Computed values

With DFT-r2SCAN, we obtain for the (10$\bar{1}$0) surface of intermetallic MgYAl$_{4}$ [P$\bar{3}$m1] (slab thickness = 9.5 Å) a surface energy of 1.06 J/m2.

Calculations on a neutral boron monovacancy in Ti$_{2}$TaB$_{6}$ (titanium tantalum boride) [P$\bar{3}$1m] (27-atom simulation cell) with DFT-r2SCAN yield a mean outward shift of the defect site's first shell of neighbours of 0.029 Å and a largest shift of a host atom of 0.037 Å.

With DFT-HSE06, we obtain for a germanium dopant on a carbon site (site 4 of 6) in Zr$_{2}$Ta$_{2}$AlC$_{3}$ (zirconium tantalum aluminum carbide) [P3m1] (1 of 24 replaced) a density of states within about 0.4 eV of the Fermi level of 0.270 states/eV per atom.

With DFT-r2SCAN, we obtain for the (10$\bar{1}$1) surface of intermetallic Pt$_{2}$Au$_{3}$ [R$\bar{3}$m] (slab thickness = 4.9 Å) a work function of 5.81 eV.

Calculations on Sn substituting for In in ScIr2In [Fm-3m] (1 in 8) with r²SCAN+SOC (remark: doubtful: it includes the strain energy of another functional's geometry) yield a substitution energy of 0.25 eV.

Calculations on intermetallic Sc$_{4}$Pt$_{2}$AgZn [R$\bar{3}$m] with SevenNet-0 (machine-learned potential) yield a volume of 18.8 Å³/atom.

With DFT-r2SCAN, we obtain for Y4Ni2InSn4 [P-1] a density of states within about 0.4 eV of the Fermi level of 0.439 states/eV per atom.

Calculations on a neutral aluminum monovacancy in intermetallic LiTaCoAl [F$\bar{4}$3m] (supercell size: 32 atoms, reference: pure elements) with r²SCAN+rVV10 yield a formation energy of 5.03 eV.

With DFT-r2SCAN, we obtain for intermetallic Hf$_{6}$PtAl$_{2}$ [P$\bar{6}$2m] a lattice constant a of 7.917 Å and a lattice constant c of 3.339 Å. In the lab, it shows a = 7.905, c = 3.344 Å (polycrystal, X-ray powder diffraction).

Calculations on Re substituting for Ni in L12 Ni3Ge [Pm-3m] (1 in 24) with rev-vdW-DF2 yield a density of states within about 0.4 eV of the Fermi level of 0.756 states/eV per atom.

Calculations on a neutral ruthenium monovacancy in intermetallic Ta$_{2}$NbRu [Fm$\bar{3}$m] (32-atom simulation cell) with DFT-HSE06 yield a density of states within about 0.4 eV of the Fermi level of 0.696 states/eV per atom.

With r²SCAN+rVV10+SOC, we obtain for neutral tellurium on the palladium site (site 3 of 3) in Pd$_{3}$Se$_{2}$Te$_{8}$Ti$_{2}$ [P3m1] (45-atom simulation cell) a density of states within about 0.4 eV of the Fermi level of 0.529 states/eV per atom.

With DFT-PBEsol, we obtain for the (100) surface of Cd$_{2}$HgTe$_{3}$ (cadmium mercury telluride) [Pmn2$_{1}$] (slab thickness = 9.2 Å) a surface energy of 0.23 J/m2.

With rVV10, we obtain for an atomically thin sheet of AsS$_{6}$Sb$_{3}$ [Pmc2$_{1}$] (1L nanosheet) a cleavage energy of 0.54 J/m2.

With r²SCAN+rVV10, we obtain for Nb$_{2}$O$_{5}$ (niobium oxide) [Pmmn] a hole mass (harmonic mean over directions) of 2.113 m_e.

Calculations on scheelite-type CaMoO$_{4}$ [I4$_{1}$/a] with DFT-HSE06 yield a volume of 13.1 Å³/atom. Experiment gives it a volume of 12.99 Å³/atom (298 K, diffraction).

With DFT-PBEsol, we obtain for the (110) surface of Hf3Zn2 [P4/mmm] (9.1 Å film) a density of states within about 0.2 eV of the Fermi level of 0.987 states/eV per atom.

With DFT-PBEsol, we obtain for the (010) surface of PtNi3 [C2/m] (6.5 Å film) a magnetic moment of 0.64 μB/atom.

Calculations on the (010) surface of ScTi$_{2}$Sb (scandium titanium antimonide) [Cmcm] (slab thickness = 9.8 Å) with DFT-r2SCAN yield a work function of 2.55 eV.

Calculations on a neutral chlorine monovacancy (next to 3 Cd) in a sheet of MgCd$_{2}$Cl$_{6}$ (magnesium cadmium chloride) (27-atom simulation cell) with PBEsol+D3 (remark: doubtful) yield a work function of 5.18 eV.

With DFT-PBEsol, we obtain for intermetallic MgIrZn [I4mm] a volume of 14.7 Å³/atom.

Calculations on intermetallic Zr$_{2}$PtNi$_{2}$ [P4/mbm] with DFT-HSE06 yield a density of states within about 0.2 eV of the Fermi level of 0.533 states/eV per atom.

With DFT-r2SCAN, we obtain for intermetallic Sc$_{2}$Cu$_{4}$Ga$_{3}$Al [P$\bar{4}$m2] a lattice constant a of 3.900 Å and a lattice constant c of 10.31 Å.

With DFT-r2SCAN, we obtain for a sodium dopant on a germanium site in stannite Cu$_{2}$GeSe$_{4}$Zn [I$\bar{4}$2m] (1 of 4 replaced) a lattice constant a of 5.571 Å, a lattice constant c of 11.42 Å, a mean distance from the doped site to its 4 nearest neighbours of 2.673 Å and a change in volume per atom of 1.726 %.

With SCAN, we obtain for the (010) surface of PbSn$_{5}$Te$_{6}$ (lead tin telluride) [C2/m] (slab thickness = 13.4 Å) (remark: doubtful: it includes the strain energy of another functional's geometry) a surface energy of 0.25 J/m2.

With PET-MAD-S 1.6 (machine-learned potential), we obtain for Bi substituting for Si in monoclinic Cu2SiS3 [Cc] (1 in 6) a substitution energy of 1.73 eV.

With DFT-PBEsol, we obtain for intermetallic AuAg$_{2}$In [P$\bar{3}$m1] a lowest optical phonon at the zone centre (negative if imaginary) of 48.81 cm⁻¹.

Calculations on the (010) surface of ClCs$_{2}$HO [P2$_{1}$/m] (slab thickness = 9.3 Å) with DFT-r2SCAN yield a calculated smallest direct gap of 3.910 eV.

With DFT-PBEsol, we obtain for AlB$_{5}$Ga$_{2}$N$_{8}$ [R3m] a shear modulus (Hill average) of 171.2 GPa, a Young's modulus (Hill average) of 425.0 GPa, an elastic constant C11 of 493.7 GPa and an elastic constant C12 of 159.2 GPa.

With DFT-HSE06, we obtain for PuTa2Rh9 [P-3m1] a magnetic moment of 0.36 μB/atom.

Calculations on the (111) surface of Mg2Si [Fm-3m] (14.6 Å film) with DFT (LDA) yield a calculated band gap of 0.39 eV. As measured, bulk Mg2Si (cubic, Fm-3m) has a band gap of 0.77 eV.

With vdW-DF2, we obtain for a magnesium dopant on a bismuth site in CaBi$_{2}$O$_{4}$ (calcium bismuth oxide) [C2/m] (1 of 8 replaced) a net spin moment of the cell of 0.999 μB and a largest spin moment on one atom of 0.146 μB.